Task: estimate the PET-MAD-S 1.6+D3(BJ) (machine-learned potential) result for InAl3O6 (space group R3) (-0.75% biaxial strain in the (10-10) plane).
Answer: cell volume per atom 9 Å3/atom

Measurements on CuGaS2 (I-42d) find a = 5.35, c = 10.46 Å (chalcopyrite, 298 K) and a density of 4.35 g/cm³ (chalcopyrite).
Task: estimate the DFT-PBEsol result for chalcopyrite copper gallium sulfide (space group I-42d, #122).
Answer: a-axis length 5.280 angstrom, c-axis lattice parameter 10.48 angstrom, ρ 4.486 g cm⁻³ and avg. NN distance rNN 2.274 angstrom

Task: estimate the PET-OMAD-S (machine-learned potential) result for Ca6As2Cl3Br3 (space group P4mm).
Answer: cell volume per atom 27 Å3/atom

Task: estimate the WC result for HfZrN2 (space group P4/mmm, #123) (fixed HfTiN2 cell).
Answer: calculated E_gap 0.0 eV

Q: What does DFT-PBEsol give for KLaHf2O6 (space group Pmm2)?
A: The calculated minimum direct energy gap is 3.743 eV.

Task: estimate the r2SCAN+SOC result for La4BiSb3 (space group Pm-3m, #221) (-2.25% uniaxial deformation along [001]).
Answer: cell volume per atom 35 Å3/atom

As measured, unstrained InGaO3 (β-Ga2O3 type, C2/m) has a band gap of 3.3 eV (approximate).
Q: What does DFT-PBE give for InGaO3 (space group Cm, #8) ((001) plane strained biaxially by +2.4%)?
A: The calculated E_gap is 1.2 eV.

Task: estimate the DFT-PBEsol result for Ba2SrSi6N2O12 (space group P3, #143).
Answer: direction-averaged hole mass mh (harmonic mean) 1.979 m₀

Q: What does SevenNet-l3i5 (machine-learned potential) give for Fe3CoPtNi (space group P4mm, #99) ((001) plane strained biaxially by -1%)?
A: The cell volume per atom is 12 Å3/atom.

In the lab, AlAs (zinc blende, F-43m) shows a highest zone-centre phonon of 363 cm⁻¹ (Raman).
Q: What does PBE+D3(BJ) give for wurtzite aluminum arsenide (space group P63mc, #186) (remark: without LO-TO splitting)?
A: The highest-frequency Γ mode without LO–TO splitting is 364 cm^-1.

Q: What does DFT-PBEsol give for PdAu (space group R-3m) (+1.6% biaxial strain in the (0001) plane)?
A: The relative change in the (0001) interplanar spacing is -1.570 %.

Q: What does MACE-MPA-0 (machine-learned potential) give for Al2GaP2As (space group P3m1, #156)?
A: The ΔHf is -0.5 eV/atom.

In experiments on ZnO (P63mc), the formation enthalpy is -348.3 kJ/mol, or -1.805 eV/atom (zincite, 298 K).
Task: estimate the MACE-MPA-0+D3(BJ) (machine-learned potential) result for wurtzite ZnO (space group P63mc).
Answer: ΔHf -1.6 eV/atom

Task: estimate the DFT-r2SCAN result for GaB2N2P (space group P3m1, #156).
Answer: cell volume per atom 10 Å3/atom

Measurements on unstrained MgTi2O5 (Cmcm) find a volume of 11.37 Å³/atom (diffraction).
Task: estimate the PET-OMAD-S (machine-learned potential) result for karrooite (MgTi2O5) (space group Cmcm) (+2% biaxial strain in the (100) plane).
Answer: cell volume per atom 12 Å3/atom

Task: estimate the DFT-PBE result for InAlP2 (space group P-4m2, #115).
Answer: Debye temperature from elastic constants 377.3 K

Q: What does PBE+U give for CsRbCr2F8 (space group Pmmn, #59)?
A: The magnetic moment per atom is 0.0 μB per atom.

In experiments on Si (Ia-3), the volume is 18.26 Å³/atom (diffraction).
Task: estimate the DFT-PBE result for silicon (Si) (space group Ia-3, #206).
Answer: cell volume per atom 19 Å3/atom

Q: What does DFT-PBE give for Sr2Zn5Cd5 (space group P-6m2)?
A: The ρ is 6.477 g cm⁻³, the avg. NN distance rNN is 2.868 angstrom, the a-axis length is 5.908 angstrom, the c-axis lattice parameter is 9.025 angstrom and the avg. 1NN shell distance (Zn site) is 2.820 angstrom.

Task: estimate the PET-OMat-S (machine-learned potential) result for antifluorite sodium telluride.
Answer: modulus of rigidity (Hill average) 9.25 GPa, VRH Young's modulus 24.02 GPa, C11 31.38 GPa, C12 14.01 GPa, C44 9.65 GPa and Hill-averaged Poisson ratio 0.298

Task: estimate the DFT-r2SCAN result for ScRh5 (space group P6/mmm, #191).
Answer: electronic density of states near the Fermi level (within about 0.2 eV) 1.237 states/eV per atom

Task: estimate the DFT-PBE result for CoMn (space group C2/m, #12).
Answer: cell volume per atom 11 Å3/atom

Task: estimate the DFT-PBE result for LiAu (space group R-3m).
Answer: electronic density of states near the Fermi level (within about 0.2 eV) 0.301 states/eV per atom, Fermi-surface average of vF 9.822 10⁵ m/s and energy relative to the CsCl-type phase 136.7 meV/atom

Q: What does DFT-PBE give for YMnSi (space group P4/nmm, #129) (remark: doubtful: it includes the strain energy of another functional's geometry)?
A: The ΔHf is -0.6 eV/atom.